Simulation summary

DFT (r2SCAN) gives LiIn2AsSe2 (No. 119) a volume of 27.0 Å3/atom.
DFT (r2SCAN) predicts that La2Cd17 (No. 166) has a volume of 22.8 Å3/atom. In the lab, La2Cd17 (P63/mmc) shows a volume of 22.81 Å³/atom (diffraction).
DFT (r2SCAN) gives Hf4Al3SiC7 (No. 156) a volume of 11.8 Å3/atom.
DFT (r2SCAN) gives SrMg2Ag4 (No. 139) a volume of 21.3 Å3/atom.